ordered CdS0.5Se0.5 (R-3m)
functional: PBE
atomic volume: 23 Å³/atom

ordered W0.5Mo0.5 (Amm2)
functional: LDA
average DOS within approximately ±0.2 eV of the Fermi level: 0.543 states/eV per atom

Ga1 Gd1 (Cmcm), ε_biax = -0.5% in the (001) plane
functional: PBEsol
longest Gd bond length in the first coordination shell: 3.147 Å
out-of-plane strain normal to (001): 0.377 %

Hg5 Mg1 O6 (Cm)
functional: MACE-MPA-0 (machine-learned potential)
remark: without LO-TO splitting
top zone-centre optical mode: 481 cm⁻¹

Eu1 Ge2 Zn2 (P4/nmm), +4.5% (110) biaxial strain, out-of-plane dimension fixed
functional: PBEsol
maximum local spin moment: 6.569 μB
strain energy: 35.40 meV/atom
mean biaxial stress (tension positive): 6.095 GPa

Cl2 Ni1, nanosheet, keeping the ZnCl2 lattice
functional: HSE06
ionization potential: 8.2 eV

O6 Ru1 Sr2 Ta1 (P4/mmm)
functional: AM05
formation energy: -2.6 eV atom⁻¹

Br1 P1 Zn2 (P3m1)
functional: rev-vdW-DF2
atomic volume: 24 Å³/atom

cassiterite (SnO2)
functional: revTPSS
atomic volume: 12 Å³/atom
observed: volume = 11.92 Å³/atom (diffraction)

La1 O6 Sc2 Y1 (P4/mmm)
functional: PBE
atomic volume: 13 Å³/atom

TaWCo (P3m1)
functional: PBEsol
net magnetic moment μ: 0.3 μ_B/atom

Ir1 Ta1 Te4, nanosheet
functional: PBEsol
remark: doubtful: the k-points may have missed a band edge, or a crossing of bands
electron affinity χ: 4.2 eV

CdZrO2Br2 (P4mm), at 1 GPa
functional: HSE06@PBE
calculated VBM–CBM gap: 2.9 eV

half-Heusler ZrPtGe, keeping the TiPtGe lattice
functional: AM05
wavenumber of the lowest-lying optical phonon at the Brillouin zone centre (negative if imaginary): 211.6 cm⁻¹

ordered W0.25Mo0.75Te2 (Imm2)
functional: r2SCAN+rVV10
remark: doubtful
conduction-band effective mass: 0.50 m0

Zn4SnSiO8 (I-4), -1.5% biaxial strain in the (110) plane, other dimensions held
functional: PET-OMat-S (machine-learned potential)
wavenumber of the lowest-lying optical phonon at the Brillouin zone centre (negative if imaginary): 79.76 cm⁻¹

Ge1 O4 W1 (Pnna), ε_biax = +1% in the (010) plane
functional: HSE06@PBE
calculated min. direct gap: 2.530 eV

cubic PbHfO3 (Pm-3m)
functional: HSE06@PBE
calculated min. direct gap: 3.526 eV
observed: PbHfO3 (perovskite, Pbam): band gap = 3.4 eV (optical measurement)

Ga2 In1 P3 (P63mc)
functional: PBE
atomic volume: 23 Å³/atom

Li2AuSn (F-43m), at 6 GPa
functional: optB88-vdW
average DOS within approximately ±0.2 eV of the Fermi level: 0.242 states/eV per atom
mean carrier speed at the Fermi energy: 10.86 10⁵ m/s

O9 Pb3 Sn1 Ti2 (P4/mmm), 12 GPa
functional: HSEsol
calculated VBM–CBM gap: 2.8 eV

sapphire (Al2O3), 9 GPa
functional: PET-OMat-S (machine-learned potential)
atomic volume: 8 Å³/atom
observed: Al2O3 (R-3c) at ambient pressure: volume = 8.48 Å³/atom (diffraction)

BSb (I4/mmm)
functional: LDA
atomic volume: 15 Å³/atom

Cd3 Ga1 N1 (Pm-3m)
functional: r2SCAN
remark: without LO-TO splitting
top zone-centre optical mode: 375 cm⁻¹